Simulation summary

Compound	Symmetry	Case	observed	Theory	Result
Zr3NiCu2Al3	P-62m	-	-	HSE	B_0 133 GPa
tetragonal ordered Hg0.5Cd0.5C2N2S2	I-4	-	band gap 3.27 eV	DD-r2SCANH	computed minimum direct band gap 4.972 eV
triclinic CdGaAlSTe3	P1	-	-	GGA-PBEsol	B_0 32 GPa
tetragonal HfRu2B2	I4/mmm	pressurized to 8 GPa	-	HSE	minimum optical phonon frequency ω_min at the Γ point (imaginary modes negative) 128.6 cm⁻¹
monoclinic Sc3AsS2Se4	Cm	+2.25% uniaxial deformation along [010], cell otherwise fixed	-	r2SCAN+D3(BJ)	strain energy per atom 4.008 meV per atom; uniaxial stress σ (positive in tension) 2.461 GPa
triclinic La3AuS6	P-1	(001) biaxial strain, ε = -2.4%	-	GGA-PBEsol	atomic volume 24 Å³ per atom
trigonal NiAuBi2	P-3m1	lattice fixed to that of NiAuSn2	-	HSE	computed VBM–CBM gap 0.0 eV
monoclinic ordered BeSnP1.5As0.5	C2	(001) biaxial strain, ε = -1.2%	-	r²SCAN	atomic volume 20 Å³ per atom